| Crystal | Space group | System | measured | Theory | Remark | Result |
|---|---|---|---|---|---|---|
| CsCl-type CoHf | - | - | - | LAK | not the ground state | density of states within about 0.2 eV of the Fermi level 0.296 states/eV per atom; mean Fermi velocity 6.274 10⁵ m/s; spin polarisation near the Fermi level 76.31 %; largest spin moment on one atom 1.638 μB |
| Au3 Hg2 In3 Te8 | P4̄, no. 81 | - | - | AM05 | doubtful: it includes the strain energy of another functional's geometry | formation energy -0.12 eV per atom |
| Ag1 Al4 Cu3 | Cmmm, no. 65 | - | - | r2SCAN | - | density 6.064 g/cm³; mean distance to the nearest neighbour 2.603 Å; lattice constant a 6.654 Å; lattice constant b 12.18 Å; lattice constant c 2.746 Å |
| Cd1 Cu2 Sn1 Te4 | I4̄2m, no. 121 | +2.25% uniaxial deformation along [100] | - | r²SCAN+rVV10 | - | energy relative to the unstrained cell 1.668 meV/atom; uniaxial stress, positive in tension 0.817 GPa |
| Cs2 In1 Sc1 Te4 | C2, no. 5 | - | - | r²SCAN+D3(BJ)-ATM | - | formation energy -1.16 eV per atom |
| As1 In2 N1 | P4/mmm, no. 123 | - | - | AM05 | - | lowest optical phonon at the zone centre (negative if imaginary) -160.3 cm⁻¹ |
| Ag2 La1 Pb2 Sr1 | P3̄m1, no. 164 | - | - | HSE06 | - | volume 28.8 Å³ per atom |
| NdNiSi3 | I4mm | - | - | SevenNet-0 (machine-learned potential) | - | volume 16.5 Å³ per atom |
| Al1 B4 Ta1 | P6/mmm, no. 191 | - | - | MS-PBEl | - | formation energy -0.35 eV per atom |
| Cu5 In1 Te1 | P4/mmm, no. 123 | using the Ni₅InTe cell parameters | - | WC | - | density of states within about 0.2 eV of the Fermi level 0.277 states/eV per atom |
| C2 Mo1 Si1 W2 | Amm2, no. 38 | - | - | MACE-MPA-0 (machine-learned potential) | - | bulk modulus 278 GPa |
| ordered Mg₀.₅Zn₀.₅O | P4/nmm, no. 129 | superlattice, 2/2 stacking | Mg0.5Zn0.5O (alloy, P63mc): band gap = 4.5 eV (film) | LAK | - | calculated band gap 2.95 eV |